Computed values

YCu4Si2 (yttrium copper silicide) (Cmmm), (0 4 1) surface by r2SCAN -> γ_surf 1.4 J m-2
intermetallic Ba2Ni2Rh (0001) (R-3m) by RPBE -> DFT (RPBE) adsorption energy for H* -0.43 eV, DFT (RPBE) adsorption energy for S* -2.512 eV, ΔE_H* − ΔE_S* (RPBE) 2.08 eV
cotunnite HfO2 (Pnma) by QSGW -> calculated bandgap energy 6.4 eV [experimental value: HfO2 (phase not stated): band gap 5.93 eV]
BaSr7Mn4Ge8O4S24 (Cm) by HSE06 -> calculated E_g (with SOC) 3.42 eV
TaNi2Te3 (P21/m), (10-1) surface, no spin by r²SCAN+rVV10 -> WF 4.7 eV
Th3RuI3 (thorium ruthenium iodide) (P2_1/m) by r²SCAN+rVV10 -> cell volume per atom 34 Å³/atom
beta-SrSi2 (1 1 2) by r2SCAN -> γ_surf 0.6 J m-2
Hg2GeSe4 (I-4) by r2SCAN -> cell volume per atom 27 Å³/atom [experimental value: volume 25.87 Å³/atom (150 K, diffraction)]
Ba3GaAs3 (barium gallium arsenide) (Cmce) by r²SCAN+rVV10 -> calculated density 5.17 g cm⁻³, signed distance to the hull of all other phases (positive above) -42 meV atom⁻¹, E_coh 3.94 eV atom⁻¹ [experimental value: Ba3GaAs3 (orthorhombic): density 5.17 g/cm³ (200 K, calculated from X-ray cell)]
DyMoB4 (Pbam) by r²SCAN+rVV10 -> ΔE_f -0.7 eV atom⁻¹
As3Se2 (R-3m) by r²SCAN+rVV10 -> ΔE_f 0.0 eV atom⁻¹
Cu2CdGeSeS3 (Cm), As_i by the study of a defect (r²SCAN, against HSE06's band edges) -> energy of formation of the defect with the Fermi energy at the gap centre, in the growth limit that favours it 3.03 eV, formation energy of the interstitial with the Fermi level at midgap, referenced to the pure element 2.87 eV
Ba4Nb2O9 (barium niobium oxide) (P6_3/m), (0001) surface by r2SCAN -> EA (semi-local DFT) -0.70 eV, semilocal ionisation potential IP = E_vac − E_V 3.49 eV
YBi12Sc11O48 (C2) by r²SCANh -> calculated E_g (with SOC) 2.54 eV, calculated density 7.08 g cm⁻³, signed distance to the hull of all other phases (positive above) 31 meV atom⁻¹
Ca2BiO2(AsO4) (Cmc2_1) by a search for surface states (r²SCAN) (remark: may differ on a face or cut of like energy) -> surface band gap (semilocal DFT) 3.59 eV
AgHg2BS4 (1 0 2) (I-4) by r²SCAN+rVV10 -> γ_surf 0.4 J m-2